Calculated properties

compound; symmetry; system; theory; remark; result; lab value
ordered YIn0.5Al0.5N2; P3m1; -; DFT (LDA); -; calculated band-gap energy 1.3 eV; -
ScAl2N3; Immm; -; DFT-HSE06; -; calculated band-gap energy 2.6 eV; -
Mg3SOSe; Cc; -; PBE0; -; "maximum zone-centre vibrational frequency of the computational cell 522.9 cm-1; mixing energy relative to Mg3S2Se and Mg3O2Se in the Cc structure 47.41 meV atom⁻¹"; -
CsBe4P3; P4/mmm; ε_[100] = -1%, uniaxial; DFT-PBEsol; -; frequency of the lowest Γ-point optical mode (negative values denote imaginary frequencies) 74.37 cm-1; -
SnSi5; I-4m2; -; WC; -; "elastic stiffness constant C33 131.7 GPa; elastic stiffness constant C44 60.71 GPa; VRH Poisson's ratio 0.239; estimated Vickers hardness (empirical correlation) 7.628 GPa; longitudinal wave velocity of the polycrystalline aggregate 6.786 km/s; transverse sound velocity vt of the polycrystalline aggregate 3.974 km/s"; -
Pb6Se3S2; C2/m; -; r²SCAN+SOC; -; E_form -0.4 eV per atom; -
CsMgAuSe2; Cmme; -; PET-OMat-S (machine-learned potential); without LO-TO splitting; maximum zone-center phonon frequency (no LO-TO splitting) 311 cm-1; -
HgCdSTe; R3m; -; DFT-HSE06; -; average volume per atom 30 Å³ per atom; -
Ta2Cu; I4/mcm; -; DFT-r2SCAN; -; bulk resistivity at room temperature 40 μΩ-cm; -
cubic perovskite strontium ferrate(IV); -; ε_[001] = +1.5%, uniaxial; DFT-PBEsol; without LO-TO splitting; maximum zone-center phonon frequency (no LO-TO splitting) 544 cm-1; unstrained SrFeO3 (cubic perovskite, Pm-3m): highest zone-centre phonon = 559 cm⁻¹ (300 K, far-infrared ellipsometry)
ScNb2Si; P4/mmm; -; DFT-HSE06; without LO-TO splitting; maximum zone-center phonon frequency (no LO-TO splitting) 344 cm-1; -
ordered Mg0.5Zn0.5S0.25Se0.75; R3m; -; MACE-MPA-0 (machine-learned potential); -; E_form -1.0 eV per atom; -
ZrPd2Cu; I4/mmm; -; DFT-HSE06; -; E_form -0.7 eV per atom; -
Li3Tl; Fm-3m; at p = 3 GPa; PET-OMAD-S (machine-learned potential); -; average volume per atom 16 Å³ per atom; Li3Tl (Fm-3m) at ambient pressure: volume = 18.55 Å³/atom (diffraction)
BaNiSn2; R-3m; -; DFT-PBEsol; -; "elastic stiffness constant C13 39.07 GPa; elastic stiffness constant C33 72.82 GPa; elastic stiffness constant C44 39.32 GPa; isotropically averaged Drude plasma energy 4.066 eV; bare in-plane plasma frequency ωp,ab 4.524 eV; free-carrier plasma energy in the c direction 2.942 eV"; -
KInCl3; R3; (0001)-plane biaxial strain: -1%; AK13; -; calculated band-gap energy 2.9 eV; -
magnesium aluminate spinel; Fd-3m; ε_[110] = +1%, uniaxial; DFT-r2SCAN; -; average volume per atom 9 Å³ per atom; unstrained MgAl2O4 (Fd-3m): volume = 9.87 Å³/atom (diffraction)
thallium tin triiodide (TlSnI3); R-3; -; rVV10; without LO-TO splitting; maximum zone-center phonon frequency (no LO-TO splitting) 109 cm-1; -
ordered Sn1.5Si1.5Pb; P3m1; (10-10)-plane biaxial strain: +1%; DFT-PBEsol; -; frequency of the lowest Γ-point optical mode (negative values denote imaginary frequencies) 28.74 cm-1; -
Ca2Pt3Cu; R-3m; -; mBEEF; -; electronic density of states near the Fermi level (within about 0.2 eV) 0.522 states/eV per atom; -
Cs2KLa3Te6; C2/m; with the lattice vectors of Cs2KAc3Te6; DFT-r2SCAN; -; "⟨dNN⟩ 3.437 Å; mean distance between the lanthanum site and the 6 closest atoms 3.307 Å"; -
Au3Sn6BiSb2; C2/m; ε_[001] = +1.5%, uniaxial; DFT-r2SCAN; -; "unit-cell parameter a 7.286 Å; b-axis lattice constant 12.71 Å; c 7.225 Å; crystal density 9.286 g cm⁻³; ⟨dNN⟩ 2.886 Å; smallest first-neighbour distance of tin 2.814 Å"; -
NbVN2; P3m1; -; DFT-HSE06; -; K0 260 GPa; -
ordered Hg0.125Zn0.875S; P3m1; -; PET-MAD-S 1.6 (machine-learned potential); without LO-TO splitting; maximum zone-center phonon frequency (no LO-TO splitting) 347 cm-1; -
HfNb3Se6; R-3; -; DFT-HSE06; -; E_form -1.0 eV per atom; -
LaCoSi2; Cmcm; -; HSE12s; doubtful; average volume per atom 19 Å³ per atom; -
ordered Rb0.5Li0.5F; Cmcm; -; BEEF-vdW; -; conduction-band effective mass 0.58 m_e; -
LaRhPb3; I4mm; -; DFT-HSE06; -; E_form -0.5 eV per atom; -
LaCuRhGe2; I-4m2; -; PET-OMat-S (machine-learned potential); -; frequency of the lowest Γ-point optical mode (negative values denote imaginary frequencies) 65.86 cm-1; -
Y2MoAl3; R-3m; with the lattice vectors of Sc2MoAl3; HSEsol+SOC; -; calculated band-gap energy 0.0 eV; -
In3NPAs; Imm2; -; PET-OMAD-S (machine-learned potential); without LO-TO splitting; maximum zone-center phonon frequency (no LO-TO splitting) 398 cm-1; -
Hf2FeCoAl8; I4/mmm; -; WC; -; "electronic density of states near the Fermi level (within about 0.4 eV) 0.386 states/eV per atom; DOS spin polarization near EF 7.46 %; maximum local spin moment 0.899 μ_B"; -